Computed values

formula, space group, case, theory, remark, result, lab value
Cu₃S₂, "R3̄m, rhombohedral", -, r2SCAN, -, density 5.43 g/cm³; energy above competing phases 26 meV/atom; cohesive energy 3.76 eV/atom; states at Fermi level 0.53 per eV per atom, -
Mn₄Co₃, "R3̄, rhombohedral", -, r2SCAN, -, density 7.91 g/cm³; energy above competing phases 49 meV/atom; cohesive energy 4.03 eV/atom; states at Fermi level 0.56 per eV per atom, -
Ga₂Si₅O₁₃, "C2/c, monoclinic", H interstitial, the study of a defect in HSE06 (with r2SCAN+rVV10's lattice and size correction), -, "interstitial hydrogen's donor level below the conduction-band bottom, by HSE06 1.49 eV; defect's acceptor level by HSE06, above the valence-band top 5.26 eV; defect's deepest level by HSE06, from the nearer band edge 1.49 eV; formation energy of interstitial H⁺ at the valence-band top, from H2 gas, by HSE06 -1.92 eV", -
In₂SCl₄, "P1̄, triclinic", -, r2SCAN+rVV10, -, density 3.76 g/cm³; energy above competing phases 8 meV/atom; cohesive energy 3.24 eV/atom, -
GaTaO₃, "Pm3̄m, cubic", -, HSE06, -, formation energy -2.2 eV per atom, -
Au₂TlAl₃, "R3̄m, rhombohedral", -, r2SCAN, -, volume 21 Å³ per atom, -
Hf₂Zr₅InC₆Bi, "P3m1, trigonal", -, r2SCAN, -, share of the equilibrium shape on its main form of face 94 %; flatness of the equilibrium shape 29.70; elongation of the equilibrium shape 1; sphericity of the equilibrium shape 0.23, -
Hf₅Ir₂Cu₃AlSn₄, "P1, triclinic", -, r2SCAN, -, volume 20 Å³ per atom, -
LaRhAl2, Cmcm, (010) surface, RPBE, -, adsorption energy of N by RPBE -1.62 eV, -
Cd2ZnSe3, Imm2, -, HSE06, -, calculated band gap 1.6 eV, "Cd2ZnSe3 (alloy, P63mc): band gap = 1.99 eV (295 K, photoluminescence)"
Mg2CdZn2S5, Pmm2, -, a search for surface states (r2SCAN), may differ on a face or cut of like energy, calculated part of the gap that surface states fill 0.02 eV; calculated reach of filled surface states into the gap 0.02 eV; calculated reach of empty surface states into the gap 0.00 eV, -
iron(III) oxyfluoride (FeOF), "Pmc2₁, orthorhombic", -, r2SCAN+U, -, shear modulus 32 GPa; Young's modulus 81 GPa, -